Q: What does r2SCAN meta-GGA give for strontium zirconium titanium oxide (Sr2ZrTiO6) (P4/mmm, #123)?
A: The mean atomic volume is 13.1 Å³ per atom.

Q: What does GGA-PBEsol give for Sc2B2SbP3 (Fmm2, #42)?
A: The mean atomic volume is 18.1 Å³ per atom.

Q: What does r²SCAN+SOC give for Ga13Ge2 (R-3m)?
A: The mean atomic volume is 23.3 Å³ per atom.

Q: What does GGA-PBEsol give for CuAu-ordered Ga2SbAs (P-4m2) (-1.6% biaxial strain in the (100) plane)?
A: The mean atomic volume is 25.2 Å³ per atom.

Task: estimate the GGA-PBEsol result for yttrium scandium nitride (YSc6N7) (C2/m, #12) (+1% biaxial strain in the (010) plane).
Answer: mean atomic volume 11.8 Å³ per atom

Task: estimate the r2SCAN meta-GGA result for GeBiSbS4 (I-4m2, #119).
Answer: mean atomic volume 24.0 Å³ per atom

Q: What does GGA-PBE give for lutetium niobium carbide (LuNbC2) (R-3m, #166)?
A: The mean atomic volume is 12.5 Å³ per atom.

Measurements on KF (Fm-3m) find a volume of 19.11 Å³/atom (diffraction).
Task: estimate the r²SCAN+D3(BJ)-ATM result for KF (Fm-3m).
Answer: mean atomic volume 18.5 Å³ per atom

Task: estimate the PBE+U result for europium manganese phosphide (EuMn4P12) (Im-3, #204).
Answer: mean atomic volume 14.9 Å³ per atom

Q: What does PET-OMat-S (machine-learned potential) give for hafnium tantalum niobium carbide (HfTa3NbC5) (Imm2, #44) (-0.75% biaxial strain in the (001) plane)?
A: The mean atomic volume is 11.4 Å³ per atom.

Q: What does PBE+D3(BJ) give for ordered Ga0.625Al0.375S (P3m1, #156)?
A: The mean atomic volume is 21.4 Å³ per atom.

Q: What does GGA-PBEsol give for OsAl2 (I4/mmm) (-0.8% biaxial strain in the (001) plane)?
A: The mean atomic volume is 13.6 Å³ per atom.

Task: estimate the CHGNet 0.3.0 (machine-learned potential) result for TaNb3AsP3 (Cm, #8) (+3% biaxial strain in the (001) plane).
Answer: mean atomic volume 16.8 Å³ per atom

Task: estimate the SevenNet-0 (machine-learned potential) result for Ti2SnSiO8 (Pmmm).
Answer: mean atomic volume 10.6 Å³ per atom

Task: estimate the PET-OMat-S (machine-learned potential) result for titanium nickel silicide (Ti3NiSi4) (Pm, #6) (at 7.5 GPa).
Answer: mean atomic volume 13.4 Å³ per atom

Experimentally, GeS (Pnma) has a volume of 20.48 Å³/atom (diffraction).
Task: estimate the rev-vdW-DF2 result for orthorhombic GeS (Pnma, #62).
Answer: mean atomic volume 20.8 Å³ per atom

Task: estimate the GGA-PBE result for Ag2CdSiSe4 (Aem2, #39).
Answer: mean atomic volume 27.3 Å³ per atom

Task: estimate the GGA-PBE result for GaAl2BN4 (P3m1).
Answer: mean atomic volume 9.8 Å³ per atom

Q: What does GGA-PBEsol give for zirconium cobalt nickel silicide (Zr3CoNi4Si4) (Pm, #6)?
A: The mean atomic volume is 13.7 Å³ per atom.

As measured, LaSn3 (Pm-3m) has a volume of 27.34 Å³/atom (diffraction).
Task: estimate the GGA-PBEsol result for AuCu3-type LaSn3.
Answer: mean atomic volume 26.4 Å³ per atom

Q: What does PBE+D3(BJ) give for H4MgZnO4 (C2/m)?
A: The mean atomic volume is 8.1 Å³ per atom.

Q: What does r²SCAN+D3(BJ) give for tin zinc oxide (SnZnO2) (P4mm, #99)?
A: The mean atomic volume is 15.5 Å³ per atom.

Q: What does PET-OMAD-S (machine-learned potential) give for niobium titanium aluminum carbide (NbTiAlC) (P3m1, #156)?
A: The mean atomic volume is 13.9 Å³ per atom.

Q: What does MACE-MPA-0 (machine-learned potential) give for ordered NiIn1.25Ga0.75 (P-43m, #215)?
A: The mean atomic volume is 18.6 Å³ per atom.